First-principles data

When Ir4AgCu (space group Amm2) (+2.4% uniaxial strain along [010]) is calculated with LDA, the density of states within about 0.2 eV of the Fermi level is 1.305 states/eV per atom.

When CsKMg2BiSb (space group Aem2) (with the lattice vectors of RbKMg2BiSb) is calculated with optPBE-vdW, the theoretical band gap is 0.88 eV.

We ran rVV10 on C8H12N4 (space group P-1) (P = 0.5 GPa) and found that its volume is 8.8 Å³ per atom. In the lab, C8H12N4 (P-1) at ambient pressure shows a volume of 9.86 Å³/atom (183 K, diffraction).

When Ru3Ir4Co intermetallic (space group Amm2) (-1.5% uniaxial strain parallel to [100]) is calculated with MACE-MPA-0 (machine-learned potential), the energy relative to the unstrained cell is 4.169 meV/atom and the uniaxial stress, positive in tension is -6.386 GPa.

When C10H20MgO12 (space group P-1) is calculated with r²SCAN+D3(BJ), the lattice constant a is 5.335 Å, the lattice constant b is 6.368 Å, the lattice constant c is 11.40 Å, the density is 1.652 g/cm³, the mean distance to the nearest neighbour is 1.114 Å and the shortest distance from H to its first shell of neighbours is 0.971 Å. Measurements on it find a = 5.568, b = 6.366, c = 11.62 Å (296 K, X-ray diffraction, on the paper's own axes).

When CsHgTlCl6 (cesium mercury thallium chloride) (space group P312) (+1% uniaxial strain parallel to [11-20]) is calculated with PET-MAD-S 1.6 (machine-learned potential), the volume is 35.5 Å³ per atom.

When Ba3Sr3Ir3Al2Ga (space group Cm) (+1.6% uniaxial strain parallel to [010]) is calculated with r²SCAN, the longest distance from Al to its first shell of neighbours is 2.504 Å and the mean transverse strain is -0.533 %.

When Kr (space group Fm-3m) (P = 2 GPa) is calculated with HISS, the theoretical smallest direct gap is 9.486 eV and the median energy of the optical transitions is 14.61 eV. Experimentally, Kr (solid, Fm-3m) at ambient pressure has a band gap of 11.61 eV.

We ran LDA on MnAg2Ga (space group P4/mmm) and found that its magnetic moment is 0.00 μB per atom.

When CdSiO3 (space group R-3) is calculated with r²SCAN, the volume is 10.4 Å³ per atom. In experiments on CdSiO3 (P21/c), the volume is 12.62 Å³/atom (293 K, diffraction).

When WNi5PtCu5 intermetallic (space group Cm) (P = 2.5 GPa) is calculated with PBEsol, the density of states within about 0.4 eV of the Fermi level is 0.607 states/eV per atom.

We ran r²SCAN on Au5Zn3 (space group P4/mmm) (+1% biaxial strain in the (001) plane) and found that its density of states within about 0.2 eV of the Fermi level is 0.224 states/eV per atom, its energy relative to the unstrained cell is 0.749 meV/atom and its mean in-plane stress, positive in tension is 0.928 GPa.

We ran BLYP on corundum-type In2O3 (space group R-3c) (-4.5% uniaxial strain parallel to [1-100]) (remark: doubtful) and found that its hole mass (harmonic mean over directions) is 1.479 m_e.

When MgCu3 intermetallic (space group Pmmn) is calculated with PET-MAD-S 1.6 (machine-learned potential), the formation energy is -0.04 eV per atom.

When H5AsCl2 (space group Imm2) is calculated with HSE06+D3(BJ) (remark: doubtful), the hole mass (harmonic mean over directions) is 3.349 m_e.

We ran HSE06 on In2Si2O7 (space group Fd-3m) (-1% biaxial strain in the (001) plane) and found that its volume is 9.4 Å³ per atom. In the lab, unstrained In2Si2O7 (C2/m) shows a volume of 11.89 Å³/atom (300 K, diffraction).